Computed values

LuTl2InCl6 (R3) by PBEsol => formation energy from the elements -1.48 eV/atom
Si$_4$GeSn$_3$ (Pmm2, No. 25), at a pressure of 2 GPa by rev-vdW-DF2 => near-Fermi-level density of states (DOS, window half-width ≈ 0.2 eV) 0.046 states/eV per atom
Pt$_7$Ru (Fm$\bar{3}$m, No. 225) by PBEsol => wavenumber of the lowest-lying optical phonon at the Brillouin zone centre (negative if imaginary) 87.23 cm⁻¹, λ$_{ep}$ 0.491, mean free path of electrons at 300 K 3.224 nm
Ti2TaVMn (Fmm2) by r2SCAN (remark: doubtful: the cell and its end members may not have kept one structure) => mixing energy relative to Ti$_2$V$_2$Mn and Ti$_2$Ta$_2$Mn in the I4/mmm structure -0.822 meV atom⁻¹
Na4H4TeSSe2 (Cm) by r2SCAN+D3(BJ)-ATM+SOC => formation energy from the elements -0.69 eV/atom
Al$_2$Ti (P2/m, No. 10) by r2SCAN => average volume per atom 16.0 Å³ per atom [lab value: Al2Ti (Cmmm): volume 16.09 Å³/atom (diffraction)]
BiMgAg (C2/m, No. 12) by PBEsol (remark: without LO-TO splitting) => highest optical phonon frequency at Γ 240 cm⁻¹
Co$_4$GeSi (P4/mmm, No. 123) by PBEsol => wavenumber of the lowest-lying optical phonon at the Brillouin zone centre (negative if imaginary) 107.1 cm⁻¹
Ga$_2$Ir$_2$YMg (P$\bar{3}$m1, No. 164), -1% isotropic strain within the (0001) plane by HSE06 => calculated band gap 0.00 eV
NbVO5 (Ama2), +2.4% biaxial strain in the (001) plane by r2SCAN => maximum first-shell V–neighbour separation r$_{max}$ 1.707 Å, strain perpendicular to the (001) plane -4.415 %
LaAsO$_3$ (R3m, No. 160) by AM05 (remark: doubtful: it includes the strain energy of another functional's geometry) => formation energy from the elements -2.29 eV/atom
3R-MoSSe (R3m, No. 160), -0.75% isotropic strain within the (0001) plane by HSE06+D3(BJ) => calculated smallest valence-to-conduction band gap at the same k-point 2.141 eV
RuMo (Pm$\bar{3}$m, No. 221) by r2SCAN => Fermi velocity averaged over the Fermi surface 4.856 10⁵ m/s
ZnHg$_2$CdTe$_4$ (P$\bar{4}$m2, No. 115) by LDA => wavenumber of the lowest-lying optical phonon at the Brillouin zone centre (negative if imaginary) 23.83 cm⁻¹
ZrHfNiSi3 (zirconium hafnium nickel silicide) (Amm2, No. 38) by PBEsol => average volume per atom 15.8 Å³ per atom
WZrSe$_4$ (P2/m, No. 10) by rVV10 => bulk modulus B 41 GPa
NiCuHf$_2$ (Amm2, No. 38), in the Hf$_2$PtNi lattice by PBEsol => calculated band gap 0.00 eV
Ti$_6$CN$_5$ (P$\bar{3}$m1, No. 164) by LDA => near-Fermi-level density of states (DOS, window half-width ≈ 0.4 eV) 0.366 states/eV per atom
CuPt$_2$Y (P4/mmm, No. 123), in the YPt$_2$Pd lattice by r2SCAN => near-Fermi-level density of states (DOS, window half-width ≈ 0.2 eV) 0.197 states/eV per atom, Fermi velocity averaged over the Fermi surface 7.162 10⁵ m/s, intraband plasma frequency ω$_p$ (isotropic average) 4.157 eV, unscreened plasma energy in the basal plane 4.019 eV, intraband plasma frequency ω$_p$ (E ∥ c) 4.421 eV, product of resistivity and electron mean free path, averaged over directions 22.78 10⁻¹⁶ Ω m²
PdTi$_4$ (I4/mmm, No. 139) by PBEsol => formation energy from the elements -0.25 eV/atom
Sn$_2$CdZnO$_6$ (R3, No. 146) by r2SCAN => average volume per atom 11.9 Å³ per atom
Pt$_3$SrO$_6$ (Cmmm, No. 65) by PBEsol (remark: without LO-TO splitting) => highest optical phonon frequency at Γ 663 cm⁻¹
rocksalt GeSe by MACE-MPA-0 (machine-learned potential) => average volume per atom 22.7 Å³ per atom [lab value: GeSe (Pnma): volume 22.57 Å³/atom (diffraction)]
ScKS$_2$ (P$\bar{3}$m1, No. 164) by HISS => conduction-band effective mass 0.73 mₑ